Simulation summary

1. Mg3HgGe2Se8 [C2]: DFT (PBE) (remark: doubtful) orientationally averaged effective hole mass (harmonic average) 0.947 m_0
2. Cd4ZnSe4Te [Cm], neutral V_{Cd} defect (site 1 of 4), 30-atom cell, from the pure elements: DFT-LDA (remark: doubtful: it includes the strain energy of another functional's geometry) defect formation enthalpy ΔH_f 2.67 eV
3. TiSiO4 [F-43m]: r²SCAN+D3(BJ)-ATM (remark: doubtful) electron effective mass 3.82 m_0
4. khatyrkite (Al2Cu): DFT-LDA electronic density of states near the Fermi level (within about 0.4 eV) 0.340 states/eV per atom
5. PdAu2Ag [P2/m], Mg_{Au} defect (next to 2 Ag, 6 Au and 4 Pd), 25% Mg: DFT (PBE) electronic density of states near the Fermi level (within about 0.4 eV) 0.270 states/eV per atom
6. ZrTi2N3 [C2/m], (100) surface, 6.5 Å film: DFT (PBEsol) E_surf 1.31 J/m2
7. thortveitite-type Mg2As2O7, (1 1 0) slab, 5.2 Å film: DFT (PBE) electron affinity (EA) 4.52 eV
8. IrNi2Cu [Pmmm], (1 1 0) slab, 8.5 Å film: DFT (PBE) workfunction 5.15 eV
9. Hf2SnGeO8 [Immm]: DFT (PBEsol) bulk modulus 215 GPa
10. RhBi, (10-10) film, about 7 Å thick, with Sn for the outermost Bi: RPBE (remark: doubtful) electronic density of states near the Fermi level (within about 0.2 eV) 0.730 states/eV per atom
11. Ga2TeSe [P3m1], 2D form, 4 layers: PBEsol+D3(BJ) (remark: doubtful) ionisation energy 4.25 eV
12. ZrSn3Se8 [P-3m1], 2D form, 1 layer: HSE06 hybrid DFT ionisation energy 6.53 eV
13. LiBiCl2Br2 [Cmmm]: PBEsol+D3(BJ) (remark: doubtful) orientationally averaged effective hole mass (harmonic average) 0.656 m_0
14. InGa2As3 [P3m1]: MACE-MPA-0 (machine-learned potential) cell volume per atom 25.7 A^3/atom
15. zinc-blende AlP [F-43m], (110) surface, 5.8 Å film: RPBE+D3 electron affinity (EA) 5.06 eV
16. CoNi3Si2 [Pmc21], Sb_{Si} defect (next to 4 Co and 6 Ni), 1 in 8: DFT-LDA (remark: doubtful: it includes the strain energy of another functional's geometry) energy of substitution 2.45 eV
17. K2BiNbO6 [Fm-3m]: MACE-MPA-0 (machine-learned potential) Hill-averaged shear modulus G_H 84.77 GPa, aggregate Young's modulus Y (VRH) 206.5 GPa, maximum zone-centre vibrational frequency of the computational cell 745.9 cm⁻¹, Poisson's ratio (Hill) 0.218, speed of sound (longitudinal, polycrystalline) 6.545 km/s, shear sound speed (polycrystalline) 3.929 km/s
18. ecandrewsite (ZnTiO3), (0001) slab, 18.8 Å film: SevenNet-l3i5 (machine-learned potential) E_surf 0.46 J/m2
19. InGaSeTe [Cm], 2D form, 1 layer: DFT-LDA ionisation energy 5.68 eV
20. TaNb2C3 [P-3m1], (10-10) slab, 11.0 Å film: DFT-LDA computed energy gap 0.00 eV
21. AgCdIn [Fmmm]: SevenNet-l3i5 (machine-learned potential) E_f -0.04 eV atom⁻¹
22. zinc-blende GaP [F-43m], In substituting for Ga, 1 in 16: HSE06@PBE computed largest gap near E_F 2.261 eV, computed ε(lowest unoccupied) − ε(highest occupied) 2.261 eV; vs experiment: undoped GaP (F-43m): band gap = 2.24 eV (300 K)
23. Ru3Sb [Pm-3m]: r2SCAN meta-GGA (remark: doubtful) average v_F 2.479 10⁵ m/s
24. ZrGeO4 [Cmmm], (0 1 0) slab, 13.5 Å film: HSE06@PBE ionisation energy 8.71 eV
25. Sr2CuO3 [Immm]: SevenNet-l3i5 (machine-learned potential) E_f -2.09 eV atom⁻¹
26. Co5Pd2 [R-3m], Ni substituting for Co (site 1 of 3), 5% Ni: DFT (PBE) unit-cell parameter a 2.613 Å, c-axis length 44.00 Å, doped-site bond distance d_avg, averaged over the 12 nearest neighbours 2.545 Å, relative change in volume per atom -0.017 %
27. Sn5C3 [P-43m], Bi_{Sn} defect (4-fold site), 1 in 20: optB86b-vdW (remark: doubtful: it includes the strain energy of another functional's geometry) energy of substitution 0.20 eV
28. GaAlN2 [R-3m]: DFT (PBEsol) direction-averaged optical dielectric constant 6.378; vs experiment: Al0.5Ga0.5N (alloy, P63mc): electronic permittivity = 4.4 (film, in the basal plane, infrared ellipsometry)
29. W2Mo2S5Se3 [Cm], 2D form, 1 layer: DFT-LDA (remark: doubtful: it includes the strain energy of another functional's geometry) E_f -0.86 eV atom⁻¹
30. Sn2Ge2Te5Se3, sheet: MACE-MPA-0 (machine-learned potential) ΔE_mix vs. isostructural 2D SnGeSe4 and 2D SnGeTe4 18.09 meV/atom
31. BaMgSi [P4/nmm], (100) surface, 11.5 Å film: PET-OMAD-S (machine-learned potential) E_surf 0.79 J/m2
32. In3Ga2AlN6 [Cm], neutral V_{N} defect (next to 1 Al, 2 Ga and 1 In), 36-atom cell: DFT (PBE) (remark: doubtful) net magnetic moment of the simulation cell (spin only) 0.299 μB, largest local spin magnetic moment μ_spin 0.034 μB